DFT results

formula	space group	system	functional	volume per atom [Å^3/atom]	experiment
tetragonal CaSrF<sub>4</sub>	I4<sub>1</sub>/amd, No. 141	-	DFT-HSE06	15.0	-
tetragonal SnZnCu<sub>2</sub>S<sub>4</sub>	I-42m, No. 121	-	r²SCAN50	20.0	SnZnCu2S4 (I-4): volume = 20.02 Å³/atom (293 K, diffraction)
tetragonal VPO<sub>5</sub>	P4/nmm, No. 129	-	PBEsol+U+D3(BJ)-ATM	11.4	VPO5 (Pnma): volume = 11.87 Å³/atom (diffraction)
tetragonal HfY<sub>2</sub>Mg<sub>3</sub>	P4/mmm, No. 123	-	DFT-r2SCAN	25.3	-
orthorhombic CdPb<sub>7</sub>Te<sub>8</sub>	Pmmm, No. 47	-	DFT-HSE06	33.8	-
cubic CuSi<sub>2</sub>	Fm-3m, No. 225	-	MACE-MPA-0 (machine-learned potential)	14.8	-
CrB-type VB	-	-	PET-OMAD-S (machine-learned potential)	8.9	volume = 9.43 Å³/atom (diffraction)
orthorhombic SiS<sub>2</sub>	Pna2<sub>1</sub>, No. 33	-	SCAN+rVV10	21.5	SiS2 (I-42d): volume = 21.34 Å³/atom (diffraction)
trigonal Ga<sub>2</sub>Ag<sub>2</sub>SrBa	P-3m1, No. 164	-	DFT (LDA)	25.3	-
hexagonal Ga<sub>2</sub>Sb	P6<sub>3</sub>/mmc, No. 194	uniaxially strained by +2.4% along [0001]	DFT-r2SCAN	22.3	-
KBaGaO3	C2/m	-	DFT-HSE06	19.5	-
tetragonal Co<sub>8</sub>Ru	I4/mmm, No. 139	-	DFT-PBEsol	10.8	-